DFT results

Crystal  Space group  Case  Method  Remark  Result  experiment
NiAs-type MoN  -  ε_[1-100] = +0.75%, uniaxial  GGA-PBEsol  -  average strain perpendicular to the loading direction -0.183 %  -
ordered Hf0.5Zr0.5  P-6m2  (0001) plane strained biaxially by +3%  PET-OMat-S (machine-learned potential)  -  lowest Γ-point phonon frequency excluding acoustic modes (imaginary reported as negative) 81.59 cm-1  -
AgCuAl2  P-6m2  -  AM05  -  volume per atom 14.7 Å^3/atom  -
Ce2BiO2  I4/mmm  -  GGA-PBE  -  net spin moment 0.21 μ_B/atom  -
TaNbMo2Co8  P3m1  ε_[1-100] = +2%, uniaxial  MACE-MPA-0 (machine-learned potential)  -  volume per atom 12.6 Å^3/atom  -
Rb3Mn2ZnF9  P63/mmc  -  r²SCAN  -  net spin moment 0.00 μ_B/atom  -
Co2NiPt2CuAl6  Pmm2  -  GGA-PBEsol  -  a 3.103 Å; length of lattice vector b 4.048 Å; unit-cell parameter c 12.11 Å; mass density 8.649 g/cm³; avg. NN distance rNN 2.501 Å  -
ordered Ge0.25Si0.75O2  Pmmm  ε_[001] = -0.5%, uniaxial  GGA-PBE  -  electron effective mass m* 0.41 m₀  -
La2Ni4Zn3Ge3  P6/mmm  (0001) plane strained biaxially by +2.4%  SevenNet-0 (machine-learned potential)  -  ΔE vs. the undeformed cell 8.003 meV atom⁻¹; average in-plane normal stress (+ tensile, − compressive) 2.988 GPa  -
Fe3PtB4  Imm2  -  MACE-MPA-0 (machine-learned potential)  doubtful: it relaxed to a cell whose proportions differ from the given one's by over 8%  volume per atom 8.7 Å^3/atom  -
CoNi2Si6  Immm  -  GGA-PBEsol  -  volume per atom 12.7 Å^3/atom  -
MnZnO2  Pmc21  -  optB88-vdW  doubtful  density of states N(E) averaged over approximately EF ± 0.2 eV 0.054 states/eV per atom; spin polarization near the Fermi level 74.03 %  -
SnGa2O4  Ama2  -  GGA-PBEsol  -  maximum first-shell bond length around tin 2.252 Å  -
Mg2ZnO3  P-3m1  ε_[1-100] = -0.8%, uniaxial  LDA  -  computed Eg^dir 3.083 eV  -
cubic perovskite PbSnO3  -  -  MACE-MPA-0 (machine-learned potential)  -  volume per atom 14.0 Å^3/atom  PbSnO3 (Fd-3m): volume = 15.39 Å³/atom (diffraction)
GeSi2  C2/c  -  PET-OMAD-S (machine-learned potential)  -  volume per atom 20.8 Å^3/atom  -